DFT results

Nb6MoRh intermetallic (space group Pmmm) was studied in DFT (r2SCAN), where its ρ equals 9.178 g cm⁻³, its mean distance to the closest neighbouring atom equals 2.799 angstrom, its cell parameter a equals 3.260 angstrom, its length of lattice vector b equals 6.448 angstrom, its c equals 6.508 angstrom and its average distance from the Rh site to its 8 nearest neighbors equals 2.801 angstrom.

Ba2RuPdZn (space group Imm2) was studied in DFT (r2SCAN), where its ρ equals 7.176 g cm⁻³, its mean distance to the closest neighbouring atom equals 2.849 angstrom and its cell parameter a equals 4.374 angstrom.

NiAl2 intermetallic (space group Fm-3m) was studied in DFT-PBEsol, where its ρ equals 4.175 g cm⁻³, its mean distance to the closest neighbouring atom equals 2.441 angstrom, its cell parameter a equals 5.638 angstrom and its average distance from the Al site to its 4 nearest neighbors equals 2.441 angstrom.

Within DFT-PBEsol, SrCuGe3 (space group I4mm) is found to have a ρ of 6.287 g cm⁻³, a mean distance to the closest neighbouring atom of 2.610 angstrom, a cell parameter a of 4.428 angstrom, a c of 9.942 angstrom and an average distance from the Cu site to its 5 nearest neighbors of 2.456 angstrom.

Within DFT (r2SCAN), Sn2PbSi5 (tin lead silicide) (space group Cmm2) is found to have a ρ of 4.749 g cm⁻³, a mean distance to the closest neighbouring atom of 2.489 angstrom, a cell parameter a of 8.246 angstrom, a length of lattice vector b of 8.363 angstrom, a c of 5.932 angstrom and an average distance from the Pb site to its 4 nearest neighbors of 2.695 angstrom.

Within r2SCAN+D3(BJ), SbTeSe4 (space group P2/m) is found to have a ρ of 5.828 g cm⁻³ and a mean distance to the closest neighbouring atom of 2.793 angstrom.

Cr3Fe intermetallic (space group P6_3/mmc) was studied in DFT-PBEsol, where its ρ equals 7.995 g cm⁻³, its mean distance to the closest neighbouring atom equals 2.465 angstrom, its cell parameter a equals 4.970 angstrom, its c equals 4.114 angstrom and its average distance from the Cr site to its 12 nearest neighbors equals 2.498 angstrom.

Within DFT (r2SCAN), BaSn intermetallic (space group P6_3/mmc) is found to have a ρ of 4.871 g cm⁻³, a mean distance to the closest neighbouring atom of 3.359 angstrom, a cell parameter a of 5.727 angstrom, a c of 6.145 angstrom and an average distance from the Sn site to its 8 nearest neighbors of 3.503 angstrom.

Within DFT (r2SCAN), CaSi2 (calcium silicide) (space group P4_332) is found to have a ρ of 2.489 g cm⁻³, a mean distance to the closest neighbouring atom of 2.605 angstrom, a cell parameter a of 6.356 angstrom and an average distance from the Ca site to its 8 nearest neighbors of 3.179 angstrom. In experiments on CaSi2 (C12, R-3m), the density is 2.5 g/cm³.

Within DFT (r2SCAN), ScIn3C3 (scandium indium carbide) (space group P6_3/mmc) is found to have a ρ of 6.526 g cm⁻³, a mean distance to the closest neighbouring atom of 2.277 angstrom, a cell parameter a of 3.658 angstrom, a c of 18.68 angstrom and a d_avg (In site to first-shell neighbours) of 2.274 angstrom.

Within HSE06+D3, C6H4Br2O2Te (space group Pc) is found to have a ρ of 2.881 g cm⁻³, a mean distance to the closest neighbouring atom of 1.364 angstrom, a cell parameter a of 4.194 angstrom, a length of lattice vector b of 11.57 angstrom, a c of 9.919 angstrom and a ∠(a, c) of the conventional cell of 108.6 °.

HfPSe (space group Immm) was studied in DFT-PBEsol, where its ρ equals 8.722 g cm⁻³, its mean distance to the closest neighbouring atom equals 2.569 angstrom, its cell parameter a equals 3.509 angstrom, its length of lattice vector b equals 4.986 angstrom, its c equals 12.56 angstrom and its average distance from the Hf site to its 9 nearest neighbors equals 2.762 angstrom.

Within DFT (r2SCAN), PtAl4Pb intermetallic (space group P4/mmm) is found to have a ρ of 6.950 g cm⁻³, a mean distance to the closest neighbouring atom of 2.604 angstrom, a cell parameter a of 4.269 angstrom, a c of 6.689 angstrom and an average distance from the Pb site to its 8 nearest neighbors of 2.897 angstrom.

Within DFT-PBEsol, MnNi3Pd intermetallic (space group I4mm) is found to have a ρ of 9.610 g cm⁻³, a mean distance to the closest neighbouring atom of 2.441 angstrom, a cell parameter a of 2.944 angstrom, a c of 13.46 angstrom and an average distance from the Pd site to its 14 nearest neighbors of 2.693 angstrom.

InZnVF6 (indium zinc vanadium fluoride) (space group P312) (↑↓↑↓ spin stacking of (10-10) planes) was studied in DFT (r2SCAN), where its ρ equals 3.967 g cm⁻³ and its mean distance to the closest neighbouring atom equals 2.049 angstrom.

IrRh2Co2Cu3 (space group Fmmm) was studied in DFT-PBEsol, where its ρ equals 12.03 g cm⁻³, its mean distance to the closest neighbouring atom equals 2.552 angstrom, its cell parameter a equals 7.064 angstrom, its length of lattice vector b equals 7.372 angstrom, its c equals 7.491 angstrom and its average distance from the Cu site to its 12 nearest neighbors equals 2.585 angstrom.

Ti3Ga intermetallic (space group Cmcm) was studied in DFT (r2SCAN), where its ρ equals 5.481 g cm⁻³, its mean distance to the closest neighbouring atom equals 2.783 angstrom, its cell parameter a equals 5.683 angstrom, its length of lattice vector b equals 9.846 angstrom, its c equals 4.620 angstrom and its average distance from the Ga site to its 12 nearest neighbors equals 2.827 angstrom.

Within r2SCAN+rVV10, NbW2MoSe8 (niobium tungsten molybdenum selenide) (space group P3m1) is found to have a ρ of 7.820 g cm⁻³, a mean distance to the closest neighbouring atom of 2.547 angstrom, a cell parameter a of 3.341 angstrom, a c of 26.10 angstrom and an average distance from the Se site to its 3 nearest neighbors of 2.547 angstrom.

W4Nb5 intermetallic (space group P-3m1) was studied in DFT (r2SCAN), where its ρ equals 13.07 g cm⁻³, its mean distance to the closest neighbouring atom equals 2.748 angstrom, its cell parameter a equals 4.587 angstrom, its c equals 8.362 angstrom and its average distance from the W site to its 8 nearest neighbors equals 2.793 angstrom.

IrI3 (space group C2/m) was studied in r2SCAN+rVV10, where its ρ equals 7.259 g cm⁻³, its mean distance to the closest neighbouring atom equals 2.670 angstrom, its cell parameter a equals 6.824 angstrom, its length of lattice vector b equals 11.82 angstrom, its c equals 6.834 angstrom and its ∠(a, c) of the conventional cell equals 108.0 °. As measured, it has a density of 7.4 g/cm³ (monoclinic) and a = 6.802, b = 11.791 Å (single crystal, 298 K, single-crystal X-ray diffraction, on the paper's own axes).

Pt4Ge (platinum germanide) (space group P-1) was studied in DFT-PBEsol, where its ρ equals 18.79 g cm⁻³, its mean distance to the closest neighbouring atom equals 2.521 angstrom, its cell parameter a equals 5.349 angstrom, its length of lattice vector b equals 5.436 angstrom, its c equals 6.450 angstrom and its average distance from the Pt site to its 12 nearest neighbors equals 2.800 angstrom.

CaCdMg2SeTe3 (space group P1) was studied in hybrid DFT (HSE06), where its ρ equals 4.944 g cm⁻³, its mean distance to the closest neighbouring atom equals 2.805 angstrom, its cell parameter a equals 7.298 angstrom, its length of lattice vector b equals 7.304 angstrom and its c equals 8.720 angstrom.

Co3PtS4Se4 (space group C2/m) was studied in r2SCAN+rVV10, where its ρ equals 6.625 g cm⁻³, its mean distance to the closest neighbouring atom equals 2.292 angstrom, its cell parameter a equals 9.785 angstrom, its length of lattice vector b equals 6.947 angstrom, its c equals 7.681 angstrom and its ∠(a, c) of the conventional cell equals 128.4 °.

Within DFT-PBEsol, WGe2 (tungsten germanide) (space group Fddd) is found to have a ρ of 12.15 g cm⁻³, a mean distance to the closest neighbouring atom of 2.664 angstrom, a cell parameter a of 4.769 angstrom, a length of lattice vector b of 8.254 angstrom, a c of 9.139 angstrom and an average distance from the W site to its 10 nearest neighbors of 2.720 angstrom. In the lab, WGe2 (MoSi2 type, I4/mmm) shows a density of 12.1 g/cm³ (X-ray density, Ge-rich limit of homogeneity range, X-ray powder diffraction).

TlAlF6 (thallium aluminum fluoride) (space group R-3) was studied in DFT (r2SCAN), where its ρ equals 5.675 g cm⁻³, its mean distance to the closest neighbouring atom equals 1.853 angstrom, its cell parameter a equals 5.031 angstrom, its c equals 13.83 angstrom and its average distance from the Al site to its 6 nearest neighbors equals 1.807 angstrom.

Within DFT (r2SCAN), Sc5Ag4Cd (space group P4/mmm) is found to have a ρ of 6.280 g cm⁻³, a mean distance to the closest neighbouring atom of 2.960 angstrom, a cell parameter a of 3.435 angstrom, a c of 17.22 angstrom and an average distance from the Cd site to its 8 nearest neighbors of 3.062 angstrom.

MgLuNi2P2 (magnesium lutetium nickel phosphide) (space group P-3m1) was studied in DFT-PBEsol, where its ρ equals 7.019 g cm⁻³, its mean distance to the closest neighbouring atom equals 2.390 angstrom, its cell parameter a equals 3.783 angstrom, its c equals 7.228 angstrom and its average distance from the Lu site to its 14 nearest neighbors equals 2.980 angstrom.

Within HSE06+D3, BiInSe2Te (space group R-3m) is found to have a ρ of 6.916 g cm⁻³, a mean distance to the closest neighbouring atom of 2.829 angstrom, a cell parameter a of 4.134 angstrom, a c of 59.32 angstrom and an average distance from the In site to its 6 nearest neighbors of 2.896 angstrom.

Within DFT (r2SCAN), LaAgPb2Al intermetallic (space group I-4m2) is found to have a ρ of 8.612 g cm⁻³, a mean distance to the closest neighbouring atom of 3.001 angstrom, a cell parameter a of 4.393 angstrom, a c of 13.75 angstrom and an average distance from the Pb site to its 5 nearest neighbors of 2.934 angstrom.

IrAu7 intermetallic (space group Fm-3m) was studied in DFT-PBEsol, where its ρ equals 19.67 g cm⁻³, its mean distance to the closest neighbouring atom equals 2.862 angstrom, its cell parameter a equals 8.095 angstrom and its average distance from the Au site to its 12 nearest neighbors equals 2.862 angstrom.

Within DFT (r2SCAN), HfNbO6PbSr (space group P4/nmm) is found to have a ρ of 8.092 g cm⁻³, a mean distance to the closest neighbouring atom of 2.189 angstrom, a cell parameter a of 5.765 angstrom, a c of 8.177 angstrom and an average distance from the Sr site to its 12 nearest neighbors of 2.860 angstrom.

Within r2SCAN+rVV10, TiPt2Se3Te3 (space group P3m1) is found to have a ρ of 8.062 g cm⁻³, a mean distance to the closest neighbouring atom of 2.611 angstrom, a cell parameter a of 3.827 angstrom, a c of 17.18 angstrom and an average distance from the Ti site to its 6 nearest neighbors of 2.700 angstrom.